Simulation summary

orthorhombic CoNiGeSi [Pmc2<sub>1</sub>], under uniaxial strain of -3% in the [001] direction | DFT-PBEsol | unit cell dimension a 3.349 Å | lattice constant b 5.754 Å | lattice constant c 5.082 Å | volumetric mass density 7.406 g/cm3 | mean nearest-neighbour (NN) spacing 2.278 Å | shortest Ge–neighbor distance in the first coordination shell 2.308 Å
rhombohedral ZrSn<sub>3</sub>S<sub>8</sub> [R-3m] | DFT-PBEsol | unit cell dimension a 7.318 Å | lattice constant c 17.88 Å | volumetric mass density 4.227 g/cm3 | mean nearest-neighbour (NN) spacing 2.568 Å | shortest Zr–neighbor distance in the first coordination shell 2.572 Å | longest Zr bond length in the first coordination shell 2.572 Å
tetragonal scandium aluminate [I4/mcm] | DFT-PBEsol | unit cell dimension a 5.108 Å | lattice constant c 7.160 Å | volumetric mass density 4.265 g/cm3 | mean nearest-neighbour (NN) spacing 1.908 Å | shortest Al nearest-neighbor distance 1.790 Å; vs experiment: ScAlO3 (perovskite, Pnma): density = 4.28 g/cm³
GaAlNP [Pmm2], -2% biaxial strain in the (001) plane | DFT-PBEsol | unit cell dimension a 3.418 Å | lattice constant b 3.460 Å | lattice constant c 5.006 Å | volumetric mass density 3.974 g/cm3 | mean nearest-neighbour (NN) spacing 2.049 Å | shortest Ga–neighbor distance in the first coordination shell 2.042 Å
chalcopyrite AgInSe2 [I-42d] | DFT-r2SCAN | unit cell dimension a 6.148 Å | lattice constant c 11.88 Å | volumetric mass density 5.630 g/cm3 | mean nearest-neighbour (NN) spacing 2.621 Å | shortest Ag nearest-neighbor distance 2.656 Å; vs experiment: a = 6.095, c = 11.69 Å (chalcopyrite, 298 K), density = 5.81 g/cm³ (chalcopyrite, X-ray)
NbTi3O8 [Pmm2], +1.5% biaxial strain in the (100) plane | DFT-r2SCAN | unit cell dimension a 3.817 Å | lattice constant b 6.167 Å | lattice constant c 9.081 Å | volumetric mass density 2.832 g/cm3 | mean nearest-neighbour (NN) spacing 1.884 Å | shortest O–neighbor distance in the first coordination shell 1.811 Å
spinel cadmium indate | DFT-PBE | unit cell dimension a 9.332 Å | volumetric mass density 6.638 g/cm3 | mean nearest-neighbour (NN) spacing 2.219 Å | shortest O–neighbor distance in the first coordination shell 2.217 Å | longest O bond length in the first coordination shell 2.234 Å; vs experiment: a = 9.167 Å (spinel), density = 6.92 g/cm³ (spinel, powder)
rhombohedral nickel carbonate [R-3c], under uniaxial strain of +2% in the [11-20] direction | DFT-r2SCAN | unit cell dimension a 4.602 Å | lattice constant c 14.52 Å | volumetric mass density 4.387 g/cm3 | mean nearest-neighbour (NN) spacing 1.445 Å | shortest O–neighbor distance in the first coordination shell 1.291 Å | longest O bond length in the first coordination shell 1.292 Å; vs experiment: unstrained NiCO3 (R-3c): a = 4.598, c = 14.723 Å (diffraction), density = 4.39 g/cm³ (298 K)
rhombohedral Ni<sub>2</sub>Cu<sub>5</sub> [R-3m], under biaxial strain of -2.4% in the (0001) plane | DFT (LDA) | unit cell dimension a 2.405 Å | lattice constant c 43.20 Å | volumetric mass density 10.02 g/cm3 | mean nearest-neighbour (NN) spacing 2.405 Å | shortest Cu–neighbor distance in the first coordination shell 2.405 Å | longest Cu bond length in the first coordination shell 2.509 Å
skutterudite LaRu<sub>4</sub>P<sub>12</sub> | DFT-r2SCAN | unit cell dimension a 8.084 Å | volumetric mass density 5.750 g/cm3 | mean nearest-neighbour (NN) spacing 2.357 Å | shortest Ru–neighbor distance in the first coordination shell 2.364 Å | longest Ru bond length in the first coordination shell 2.364 Å; vs experiment: a = 8.056 Å (filled skutterudite)
orthorhombic EuRuGe<sub>2</sub> [Pnma] | PBE+U | unit cell dimension a 7.371 Å | lattice constant b 4.326 Å | lattice constant c 10.47 Å
monoclinic Ag<sub>2</sub>PdSn [Pm], under biaxial strain of -1% in the (001) plane | DFT-PBE | unit cell dimension a 5.168 Å | lattice constant b 4.701 Å | lattice constant c 5.971 Å | volumetric mass density 10.09 g/cm3 | mean nearest-neighbour (NN) spacing 2.879 Å | shortest Pd–neighbor distance in the first coordination shell 2.854 Å
RbCaV3O9 [P-6c2] | PBE+U | unit cell dimension a 7.495 Å | lattice constant c 10.93 Å
zinc-blende CuCl [F-43m] | DFT-PBE | unit cell dimension a 5.426 Å | volumetric mass density 4.116 g/cm3 | mean nearest-neighbour (NN) spacing 2.349 Å | shortest Cl–neighbor distance in the first coordination shell 2.349 Å | longest Cl bond length in the first coordination shell 2.349 Å; vs experiment: a = 5.416 Å (nantokite), density = 4.136 g/cm³ (zincblende)
hexagonal Mg2Ni [P6222], -3% uniaxial strain along [0001] | DFT (LDA) | unit cell dimension a 5.114 Å | lattice constant c 12.52 Å | volumetric mass density 3.771 g/cm3 | mean nearest-neighbour (NN) spacing 2.576 Å | shortest Ni–neighbor distance in the first coordination shell 2.545 Å | longest Ni bond length in the first coordination shell 2.632 Å; vs experiment: unstrained Mg2Ni (P6222): a = 5.216, c = 13.2 Å; unstrained Mg2Ni (hexagonal, P6222): density = 3.43 g/cm³ (calculated from unit cell)
CdZnO2 [Cmmm] | DFT-r2SCAN | unit cell dimension a 7.909 Å | lattice constant b 8.749 Å | lattice constant c 3.396 Å | volumetric mass density 5.930 g/cm3 | mean nearest-neighbour (NN) spacing 2.024 Å